{"compound": "AgBi2AsS2", "space_group": "I-4m2", "system": "at 1 GPa", "method": "r²SCAN", "calculated density [g/cm3]": 6.715, "average nearest-neighbour interatomic distance [angstrom]": 2.671, "mean distance between the bismuth site and the 4 closest atoms [angstrom]": 2.795}
{"compound": "F₈KRbSb₂", "space_group": "C2", "method": "GGA-PBEsol", "remark": "without LO-TO splitting", "ω_max(Γ) [1/cm]": 539}
{"compound": "Co4GeSi", "space_group": "P4/mmm", "method": "HSE", "net spin moment [μB per atom]": 0.9}
{"compound": "YHfPdCu", "space_group": "F-43m", "method": "optB88-vdW", "volume [Å³/atom]": 19}
{"compound": "AgLuSSe", "space_group": "R3̄m", "system": "-3% biaxial strain in the (11-20) plane", "method": "r²SCAN", "remark": "without LO-TO splitting", "ω_max(Γ) [1/cm]": 310}
{"compound": "YSeI", "space_group": "Pmmn", "system": "-1% biaxial strain in the (001) plane", "method": "rVV10", "E(ε) − E(0) [meV/atom]": 1.763, "avg. in-plane stress (+ = tension) [GPa]": -0.789}
{"compound": "CdMgS₄Zn₂", "space_group": "Amm2", "method": "MACE-MPA-0+D3(BJ) (machine-learned potential)", "formation energy per atom [eV/atom]": -1.0}
{"compound": "AgLu₃O₆", "space_group": "P1̄", "method": "HSE", "formation energy per atom [eV/atom]": -2.7}
{"compound": "W3MoSe2Te6", "space_group": "P3m1", "method": "SevenNet-0 (machine-learned potential)", "remark": "doubtful: it includes the strain energy of another functional's geometry", "formation energy per atom [eV/atom]": -0.3}
{"compound": "AgCuZnSiSe4", "space_group": "I-4", "system": "+0.5% biaxial strain in the (100) plane", "method": "PET-MAD-S 1.6 (machine-learned potential)", "E(ε) − E(0) [meV/atom]": 0.194, "avg. in-plane stress (+ = tension) [GPa]": 0.296}
{"compound": "AlHSSi₂", "space_group": "P3m1", "method": "r2SCAN+rVV10", "volume [Å³/atom]": 19}
{"compound": "CoPt₈", "space_group": "I4/mmm", "system": "+0.75% biaxial strain in the (001) plane", "method": "HSE", "volume [Å³/atom]": 15}
{"compound": "AsIn₂Sb", "space_group": "Cm", "method": "BEEF-vdW", "theoretical band gap [eV]": 0.0, "measured": "InAs0.50Sb0.50 (alloy, zinc blende, F-43m): band gap 0.11 eV (film, 5 K, magneto-infrared transmission)"}
{"compound": "ScZnZr₂", "space_group": "I4̄m2", "method": "r²SCAN", "DOS within ~0.2 eV of EF [states/eV per atom]": 1.117, "mean Fermi velocity ⟨vF⟩ [10⁵ m/s]": 2.563, "Drude plasma energy ħω_p averaged over directions [eV]": 3.237, "free-carrier plasma energy in the ab plane [eV]": 3.102, "ħω_p,c [eV]": 3.491, "mean ρ0 × λ over crystal directions [10⁻¹⁶ Ω m²]": 13.71}
{"compound": "PtSSe₃Zr", "space_group": "P3m1", "method": "r2SCAN+D3(BJ)", "calculated density [g/cm3]": 6.715, "average nearest-neighbour interatomic distance [angstrom]": 2.556, "length of lattice vector a [angstrom]": 3.712, "unit-cell edge length c [angstrom]": 11.51, "mean distance between the zirconium site and the 6 closest atoms [angstrom]": 2.624}
{"compound": "AlF₆Y", "space_group": "Fm3̄m", "system": "-1.5% biaxial strain in the (001) plane", "method": "revTPSS", "E(ε) − E(0) [meV/atom]": 7.413, "avg. in-plane stress (+ = tension) [GPa]": -4.250}